Calculated properties

ordered GaAs0.75P0.25 (P-43m, No. 215); HSE06; calculated Eg^dir 1.67 eV; calculated band gap including spin-orbit coupling 1.58 eV; vs lab value: GaAs0.75P0.25 (alloy, F-43m): band gap 1.72 eV (film, photoluminescence)
Cs2Pb2Ti2O7 (P-3m1, No. 164); r2SCAN; calculated Eg^dir 3.99 eV; calculated band gap including spin-orbit coupling 3.66 eV
RbTmSeS (R3m, No. 160); HSE06 (remark: 4f levels left out); calculated Eg^dir 3.76 eV
La2TcO5 (I4/m); HSE06; calculated Eg^dir 1.96 eV; calculated band gap including spin-orbit coupling 1.90 eV
C16H14N4O (P2_1, No. 4); HSE06; calculated Eg^dir 4.97 eV; calculated band gap including spin-orbit coupling 4.95 eV
Ag2SeCl (P2_1/c, No. 14); HSE06; calculated Eg^dir 1.54 eV; calculated band gap including spin-orbit coupling 1.38 eV
BaCdPH (R-3m); HSE06; calculated Eg^dir 1.93 eV; calculated band gap including spin-orbit coupling 1.38 eV
BiTeO4 (C2, No. 5); HSE06; calculated Eg^dir 3.88 eV; calculated band gap including spin-orbit coupling 3.54 eV; calculated spin-orbit-corrected direct band-gap energy 3.72 eV
CuMnRuO6 (P-31c, No. 163); HSE06; calculated Eg^dir 0.30 eV
Ba4PbF10 (I4/mmm, No. 139); HSE06; calculated Eg^dir 6.90 eV; calculated band gap including spin-orbit coupling 5.32 eV; calculated spin-orbit-corrected direct band-gap energy 6.18 eV
C3H7CdNO6 (Pna2_1, No. 33); HSE06; calculated Eg^dir 6.64 eV; calculated band gap including spin-orbit coupling 6.64 eV
Cs2Ce2SeS3 (P3m1); r2SCAN+rVV10; calculated Eg^dir 0.80 eV
ordered CsI0.5Br3.5 (I4/mmm, No. 139); HSE06; calculated Eg^dir 2.31 eV; calculated band gap including spin-orbit coupling 2.14 eV; calculated spin-orbit-corrected direct band-gap energy 2.14 eV
Bi2CdPtO6 (R3, No. 146); HSE06; calculated Eg^dir 2.14 eV; calculated band gap including spin-orbit coupling 2.09 eV; calculated spin-orbit-corrected direct band-gap energy 2.09 eV
LiSr3As2H (Pnma, No. 62); HSE06; calculated Eg^dir 2.26 eV; calculated band gap including spin-orbit coupling 2.11 eV
PbFeIO6 (P312, No. 149); r2SCAN; calculated Eg^dir 1.41 eV; calculated band gap including spin-orbit coupling 1.30 eV
Rb3AlSb2 (Ibam, No. 72); HSE06; calculated Eg^dir 1.22 eV; calculated band gap including spin-orbit coupling 1.22 eV; calculated spin-orbit-corrected direct band-gap energy 1.22 eV
BaLuAgSe2S (Cmcm); HSE06; calculated Eg^dir 2.57 eV; calculated band gap including spin-orbit coupling 2.10 eV
simonite (TlHgAs3S6); HSE06; calculated Eg^dir 2.43 eV; calculated band gap including spin-orbit coupling 2.34 eV; calculated spin-orbit-corrected direct band-gap energy 2.38 eV
Ca2ZnHfS5 (Cmc2_1, No. 36); HSE06; calculated Eg^dir 2.05 eV; calculated band gap including spin-orbit coupling 1.95 eV; calculated spin-orbit-corrected direct band-gap energy 2.04 eV
TlSc2PuO8 (Cmmm, No. 65); HSE06; calculated Eg^dir 2.52 eV
C24H26N6O4 (P-1, No. 2); HSE06; calculated Eg^dir 4.06 eV; calculated band gap including spin-orbit coupling 4.02 eV
Na2CuO2 (Immm, No. 71); HSE06; calculated Eg^dir 2.40 eV
KNdTe2 (R-3m, No. 166); HSE06 (remark: 4f levels left out); calculated Eg^dir 2.69 eV; calculated band gap including spin-orbit coupling 1.57 eV; calculated spin-orbit-corrected direct band-gap energy 2.49 eV